Q: What does r2SCAN give for Mg7Si4O14(OH)2 (space group C2)?
A: The unit cell dimension a is 10.173 angstrom, the b-axis length is 11.580 angstrom, the unit-cell parameter c is 5.660 angstrom and the crystallographic angle β is 126.38 deg.

Task: estimate the r2SCAN result for ferroelectric Sn2P2S6.
Answer: unit cell dimension a 6.609 angstrom, b-axis length 7.581 angstrom and crystallographic angle β 123.93 deg
In experiments on it, a = 9.378, b = 7.488, c = 6.513 Å (ferroelectric monoclinic Pn, Pn setting, x-ray diffraction, on the paper's own axes).

Q: What does BLYP give for orthorhombic Na2W2O7 (space group Cmce, orthorhombic)?
A: The unit cell dimension a is 7.328 angstrom, the b-axis length is 12.221 angstrom and the unit-cell parameter c is 15.268 angstrom.
Experimentally, Na2W2O7 (Cmce) has a = 7.216, b = 11.899, c = 14.716 Å (diffraction, on the paper's own axes).

Q: What does MS2 give for CsCl-type LaAg (space group Pm-3m)?
A: The unit cell dimension a is 3.780 angstrom.
When it is measured, a = 3.814 Å (CsCl type, polycrystal, 298 K, X-ray diffraction).

Q: What does optB86b-vdW give for orthorhombic SiSe2 (space group Ibam, orthorhombic)?
A: The unit cell dimension a is 5.969 angstrom, the b-axis length is 9.457 angstrom and the unit-cell parameter c is 5.891 angstrom.
Experimentally, it has a = 6.003 Å (quoted from Pearson's Handbook, on the paper's own axes).

Q: What does vdW-DF2 give for TiBr2 (space group P-3m1)?
A: The unit cell dimension a is 3.946 angstrom and the unit-cell parameter c is 6.411 angstrom.
Experiment gives it a = 3.629, c = 6.492 Å (CdI2 type).

Q: What does PBE0 give for orthorhombic YAu3 (space group Pmmn, orthorhombic)?
A: The unit cell dimension a is 5.019 angstrom, the b-axis length is 6.190 angstrom and the unit-cell parameter c is 5.116 angstrom.

Task: estimate the LAK result for K2CuNbS4 (space group Fddd).
Answer: unit cell dimension a 5.606 angstrom, b-axis length 13.217 angstrom and unit-cell parameter c 23.051 angstrom
In the lab, it shows a = 5.585, b = 13.132, c = 23.126 Å (diffraction, on the paper's own axes).